1. SrPt5P3 in Cmcm: r2SCAN energy of formation -0.69 eV/atom
2. MoO48Sn15TaZr7 in P1: r2SCAN (remark: the magnetic order is undecided) largest atomic moment 1.75 μB, magnetisation 0.04 T, lead of parallel spins over the best other order 0.0 meV per magnetic atom
3. K2Sc9Te10 in P-3m1: r2SCAN+rVV10 volume 28.0 Å³/atom
4. Al3F24GdIn12 in Fmmm, (010) facet: r2SCAN (remark: perhaps lowered by a distortion) surface energy 0.04 J/m2
5. AsRb2Se2 in P2_1/c: HSE06+D3 volume 34.6 Å³/atom
6. YCo4Al in Cccm: r2SCAN density 6.70 g/cm³, cohesive energy 4.65 eV/atom, states at Fermi level 0.748 per eV per atom
7. Nb6SbSi in Pm-3: r2SCAN net moment 0.00 μB/atom
8. AlCuMg14O16 in Pmmm: r2SCAN shear modulus 122 GPa, Young's modulus 296 GPa
9. MnP-type palladium monogermanide in Pnma: r2SCAN bulk modulus 137 GPa
10. ordered Na0.5Li0.5Mg2Al5Te10 in I-4: r2SCAN+rVV10 energy of formation -0.70 eV/atom
11. CoRb3Se3 in Cmce: HSE06 calculated least direct gap 1.42 eV, calculated band gap with spin-orbit coupling 1.40 eV
12. ordered Cs0.5Na0.5Tl3Sr6O8 in P3m1: HSE06 calculated band gap with spin-orbit coupling 2.76 eV
13. Ba6IrO8 in Fm-3m: r2SCAN bulk modulus 82 GPa
14. Au2O6SnW in C2: r2SCAN energy of formation -1.33 eV/atom
15. Al3BN4 in Cm, (31-3) facet: r2SCAN+rVV10 surface energy 2.08 J/m2
16. Ni25Si9 in P-3, (10-13) facet, no spin: r2SCAN surface energy 2.31 J/m2
17. Sb2SnTe4 in R-3m: r2SCAN bulk modulus 23 GPa; vs experiment: bulk modulus 31.6 GPa (300 K, high-pressure powder XRD)
18. IrPt3S4 in Cmmm: r2SCAN energy of formation -0.40 eV/atom
19. Hf2NSb2 in P-3m1: r2SCAN shear modulus 25 GPa, Young's modulus 63 GPa
20. Al2CuLiSe4 in Pc: r2SCAN+rVV10 net moment 0.00 μB/atom
21. Ag5Ga6O12 in Pmmn: r2SCAN shear modulus 41 GPa, Young's modulus 113 GPa
22. Al2N6W3 in P6_3/mcm: r2SCAN mean linear thermal expansion at 300 K in the full quasi-harmonic approximation by r2SCAN 4.7 10⁻⁶/K, share of the positive part of the expansion at 300 K that modes with a negative Grüneisen parameter cancel, by r2SCAN 0.00 %, lowest thermal expansion in any direction at 300 K by r2SCAN 4.4 10⁻⁶/K, highest thermal expansion in any direction at 300 K by r2SCAN 5.1 10⁻⁶/K
23. Cu3P8Zr6 in R-3m, He interstitial defect: r2SCAN binding energy of one added He atom -1.30 eV, volume that one added He atom takes up 4.8 Å³, change of the cell's net moment with one He atom added 0.00 μB
24. CoFe4Sb4 in I4/m: r2SCAN shear modulus 13 GPa, Young's modulus 37 GPa
25. YPtIn in P-62m: r2SCAN net moment 0.00 μB/atom
26. Cl8H8S8SnZn7 in P1: HSE06 calculated band gap 4.22 eV
27. FeMoTi2 in Fm-3m: r2SCAN energy of formation -0.07 eV/atom
28. GeSc2Se14Zr5 in P1: r2SCAN net moment 0.00 μB/atom
29. Ga4In20PdRh11Te4 in Amm2: r2SCAN net moment 0.00 μB/atom
30. BaCd18Zn17Se36 in I-4: HSEsol volume 25.5 Å³/atom
31. Cu10Ge3 in C2/m: r2SCAN energy of formation 0.03 eV/atom
32. FGeSSr in R-3m: HSE06 calculated band gap 0.37 eV